Na3FeO3 (P21/c): calculated and measured properties

Volume
- measured: 13.73 Å³/atom (diffraction)
- calculated, PBE+U: 14.12 Å³/atom
- calculated, r²SCAN+U: 13.5 Å³/atom
- calculated, r2SCAN meta-GGA: 13.4 Å³/atom